crystal  symmetry  case  theory  remark  highest zone-center phonon [cm-1]  lab value
RbNbS2  P-6m2  -  DFT (PBEsol)  without LO-TO splitting  407  -
RbCdInCl6  P312  -  SevenNet-l3i5 (machine-learned potential)  without LO-TO splitting  245  -
wurtzite InP  -  uniaxially strained by -2.4% along [11-20], zero transverse strain  DFT (PBEsol)  without LO-TO splitting  336  unstrained InP (zincblende, F-43m): highest zone-centre phonon = 308.2 cm⁻¹ (4.2 K, quoted from earlier work)
cubic RbCaCl3  -  -  PET-MAD-S 1.6 (machine-learned potential)  without LO-TO splitting  287  -